CsBr3 (Pnma): calculated and measured properties

Formation energy. Calculations give -1.092 eV/atom with HSE06, -1.154 eV/atom with PBEsol, -1.103 eV/atom with r²SCAN, -1.102 eV/atom with r2SCAN+rVV10 and -1.306 eV/atom with PET-OMat-S+D3(BJ) (machine-learned potential). Measurements give -432.6 kJ/mol, or -1.121 eV/atom (formation enthalpy, 298.15 K, National Bureau of Standards evaluation of measurements).